First-principles data

## Co2 Cu1 Sn1 in P4/mmm, #123
r²SCAN results
remark: doubtful: it relaxed to a cell whose proportions differ from the given one's by over 8%
net magnetization: 0.8 μ_B/atom

## cubic CaZrO3 in Pm-3m
AFQMC results
volume per atom: 14 Å^3/atom
measured: volume = 12.99 Å³/atom (diffraction)

## Lu1 Sc1 Se2 in P-6m2, #187, SL with (m, n) = (2, 2)
r²SCAN results
electronic density of states near the Fermi level (within about 0.4 eV): 0.431 states/eV per atom

## Si1 Ta2 in I4/mcm, #140
optB88-vdW results
electronic density of states near the Fermi level (within about 0.4 eV): 0.596 states/eV per atom

## Cu1 Li1 P2 Sr2 in Pmm2, #25, SL with (m, n) = (1, 1)
optB86b-vdW results
volume per atom: 21 Å^3/atom

## Cu1 In1 S1 Se1 in Pmm2, #25, SL with (m, n) = (1, 1)
BEEF-vdW results
Debye characteristic temperature from elastic data: 240.8 K

## Pb1 Pd1 Se1 in Pca21, #29
PBEsol+DMFT results
largest long-lived d-shell local moment in the paramagnetic state: 0.016 μB
largest unscreened (instantaneous) d-shell local moment: 0.799 μB
quasiparticle mass enhancement 1/Z: 1.022

## Al1 Co6 Ga1 in P4/mmm, #123, SL with (m, n) = (1, 1)
PBEsol+DMFT results
largest long-lived d-shell local moment in the paramagnetic state: 0.917 μB
largest unscreened (instantaneous) d-shell local moment: 1.625 μB
quasiparticle mass enhancement 1/Z: 2.119

## Al1 Ge2 Ni2 Si1 in P1, #1
SG4 results
electronic density of states near the Fermi level (within about 0.4 eV): 0.253 states/eV per atom

## Co1 Ir1 Nb2 Ni8 in Pmn21, #31, SL with (m, n) = (2, 2)
r²SCAN results
density: 10.54 g/cm3
mean distance to the closest neighbouring atom: 2.442 Å
unit cell dimension a: 4.657 Å
lattice parameter b: 9.314 Å
c lattice constant: 6.587 Å
average distance d_avg from Ir to the 16 nearest atoms: 2.765 Å

## In1 Ru2 W1 in Fm-3m, #225
vdW-DF-cx results
electronic density of states near the Fermi level (within about 0.4 eV): 1.190 states/eV per atom

## Au1 Pb2 Pd1 Y4 in P-1, #2, SL with (m, n) = (2, 2)
PET-OMAD-S (machine-learned potential) results
volume per atom: 25 Å^3/atom

## Na1 S2 Sc1 in P3m1, #156
vdW-DF2 results
formation energy per atom: -2.0 eV/atom

## Ba1 Ca1 O6 Pb1 Zr1 in Cm, #8, SL with (m, n) = (1, 1)
TASK results
calculated energy band gap: 3.0 eV

## Nb1 Pd1 Ta1 in P4/nbm, #125, SL with (m, n) = (2, 2)
r²SCAN results
density: 12.11 g/cm3
mean distance to the closest neighbouring atom: 2.662 Å
unit cell dimension a: 6.385 Å
c lattice constant: 10.24 Å
average distance d_avg from Ta to the 15 nearest atoms: 3.091 Å
average distance d_avg from Nb to the 15 nearest atoms: 3.109 Å

## CuAu-ordered CuInSe2
PBEsol+D3(BJ) results
volume per atom: 23 Å^3/atom
measured: CuInSe2 (I-42d): volume = 24.30 Å³/atom (293 K, diffraction)

## Ga2AlInSe2S2 in P3m1, 1 + 1 superlattice
PBEsol+D3(BJ) results
calculated energy band gap: 1.2 eV

## P1 Se2 Ti2, 2D sheet, parallel bilayer, Se-on-Ti stacking
rVV10 results
work function Φ: 5.5 eV

## Cl1 K1
AFQMC results
cohesive energy Ec: 3.387 eV/atom
measured: cohesive energy = 3.35 eV per atom (NaCl structure)

## Fe2 Pt1 Ta1 in P4/mmm, #123
WC results
electronic density of states near the Fermi level (within about 0.4 eV): 0.891 states/eV per atom
near-EF spin polarization: -45.34 %
maximum local spin moment: 1.571 μB

## Ca1 Ge1 Mg1 N4 Si1 in P1, #1, SL with (m, n) = (2, 2)
WC results
remark: doubtful: it includes the strain energy of another functional's geometry
formation energy per atom: -1.1 eV/atom

## Al1 Ru1 Ti1 in Pmmm, #47, SL with (m, n) = (1, 1)
GGA-PBEsol results
average distance d_avg from Ru to the 12 nearest atoms: 2.763 Å

## Ag1 Al1 in P-6m2, #187, SL with (m, n) = (1, 1)
r²SCAN results
electronic density of states near the Fermi level (within about 0.4 eV): 0.233 states/eV per atom
VRH shear modulus G: 38.87 GPa
Hill-averaged Young's modulus: 103.7 GPa
νH: 0.334
polycrystalline longitudinal sound velocity: 4.785 km s⁻¹
aggregate shear-wave velocity VS: 2.387 km s⁻¹

## Bi2 Po3, 2D sheet, bilayer, 180° twist, Po above subsurface Po
HSEsol results
calculated lowest direct bandgap: 0.597 eV

## BaSr2TeSe2 in Cc
mBJ results
remark: doubtful
me*: 0.46 m_e

## C2 Nb1 V1 in Pmmn, #59, SL with (m, n) = (4, 4)
rMS-RPBEl results
calculated energy band gap: 0.0 eV

## Li1 Nb1 Pb1 Ru1 in F-43m, #216
BEEF-vdW results
remark: doubtful: it includes the strain energy of another functional's geometry
formation energy per atom: 0.0 eV/atom

## Al1 Fe1 Mn2 in P4/mmm, #123
vdW-DF results
net magnetization: 1.4 μ_B/atom

## Ge2 Ni1 in Pnnm, #58
GGA-PBEsol results
formation energy per atom: -0.2 eV/atom

## Hf2 Ir1 Ni2 Sc2 Zn1 in R-3m, #166, SL with (m, n) = (2, 2)
GGA-PBEsol results
volume per atom: 16 Å^3/atom

## Ag1 Au1 Li4 Sb2 in P-4m2, #115, SL with (m, n) = (1, 1)
PET-MAD-S 1.6 (machine-learned potential) results
volume per atom: 18 Å^3/atom

## Hf1 Ir1 Ni1 Si3 in R3m, #160
r²SCAN results
formation energy per atom: -0.6 eV/atom